First-principles data

At the HSE06 level, NbZrNO3 (space group P21, monoclinic) shows a lattice constant a of 5.061 Å, a lattice constant b of 5.090 Å and a lattice constant c of 5.285 Å.
At the r2SCAN level, an antimony dopant on a phosphorus site (Sb_{P}) in Al3InN3P (space group Pm, monoclinic) (site fraction 1/4) shows a lattice constant a of 5.638 Å, a lattice constant b of 3.389 Å, a lattice constant c of 5.890 Å, a mean distance from the doped site to its 4 nearest neighbours of 2.494 Å and a change in volume per atom of 2.517 %.
According to r2SCAN, PtIrLa3 (space group C2/m, monoclinic) has a lattice constant a of 15.14 Å, a lattice constant b of 4.341 Å and a lattice constant c of 9.866 Å.
At the r2SCAN level, Ag substituting for Zn in Au2ZnAt4 (space group P-42m) (1 in 4) shows a lattice constant a of 6.534 Å, a lattice constant c of 6.252 Å, a mean distance from the doped site to its 4 nearest neighbours of 2.905 Å and a change in volume per atom of 0.082 %.
According to r2SCAN, a gallium dopant on a tin site (Ga_{Sn}) in a sheet of Sn2HfS6 (site fraction 1/8) has a lattice constant a of 6.320 Å, a height between the outermost atoms of 2.948 Å, a mean distance from the doped site to its 6 nearest neighbours of 2.494 Å and a change in area per atom of -1.510 %.
At the r2SCAN level, a scandium dopant on a titanium site (Sc_{Ti}) in IrTiSi (space group Pnma, orthorhombic) (site fraction 1/8) shows a lattice constant a of 6.282 Å, a lattice constant b of 3.875 Å, a lattice constant c of 7.214 Å, a mean distance from the doped site to its 11 nearest neighbours of 2.838 Å and a change in volume per atom of 1.212 %.
According to r2SCAN, Si substituting for Al in κ-Co3AlC (space group Pm-3m) (25% Si) has a lattice constant a of 3.676 Å, a mean distance from the doped site to its 12 nearest neighbours of 2.579 Å and a change in volume per atom of -0.753 %.
According to r2SCAN, ScCa2O3 (space group Immm, orthorhombic) has a lattice constant a of 3.272 Å, a lattice constant b of 4.665 Å, a lattice constant c of 9.931 Å, a density of 3.793 g/cm³, a mean distance to the nearest neighbour of 2.280 Å and a shortest distance between two atoms of 2.225 Å.
According to HSE06, Sn substituting for Si (site 2 of 2) in B3Si (space group Imma) (1 in 8) has a lattice constant a of 8.438 Å, a lattice constant b of 12.71 Å, a lattice constant c of 6.186 Å, a mean distance from the doped site to its 2 nearest neighbours of 2.170 Å and a change in volume per atom of 2.516 %.
At the HSE06 level, Co substituting for Fe in LiFeAl2O6 (space group C2/m) (1 in 5) (remark: not the ground state) shows a lattice constant a of 4.828 Å, a lattice constant b of 8.376 Å, a lattice constant c of 5.519 Å, a mean distance from the doped site to its 6 nearest neighbours of 1.839 Å and a change in volume per atom of 0.380 %.
At the r2SCAN level, a silver dopant on a ruthenium site (Ag_{Ru}) (site 1 of 2) in Co3IrRu2 (space group Amm2, orthorhombic) (site fraction 1/12) shows a lattice constant a of 4.174 Å, a lattice constant b of 2.666 Å, a lattice constant c of 13.42 Å, a mean distance from the doped site to its 12 nearest neighbours of 2.634 Å and a change in volume per atom of 0.794 %.
According to r2SCAN, Bi2GaLa (space group P6/mmm, hexagonal) has a lattice constant a of 13.70 Å and a lattice constant c of 4.388 Å. When Bi2GaLa (P6/mmm) is measured, a = 13.548, c = 4.394 Å (295 K, diffraction).
At the r2SCAN level, AlZn3Sc2 (space group P63/mmc, hexagonal) shows a lattice constant a of 5.266 Å and a lattice constant c of 8.409 Å.
According to HSE06, V substituting for Mo in Rb2MoOBr5 (space group I4mm) (1 in 4) has a lattice constant a of 7.551 Å, a lattice constant c of 10.49 Å, a mean distance from the doped site to its nearest neighbour of 1.555 Å and a change in volume per atom of -0.733 %.
At the r2SCAN level, a titanium dopant on a zirconium site (Ti_{Zr}) (13-fold site) in FeZr6Sb2 (space group P-62m, hexagonal) (2.78% Ti-doped) shows a lattice constant a of 7.804 Å, a lattice constant c of 3.612 Å, a mean distance from the doped site to its 13 nearest neighbours of 3.202 Å and a change in volume per atom of -0.366 %.
At the HSE06 level, a cobalt dopant on a titanium site (Co_{Ti}) in titanium dioxide-II (space group Pbcn, orthorhombic) (site fraction 1/8) shows a lattice constant a of 4.518 Å, a lattice constant b of 5.497 Å, a lattice constant c of 4.873 Å, a mean distance from the doped site to its 6 nearest neighbours of 1.958 Å and a change in volume per atom of -0.223 %.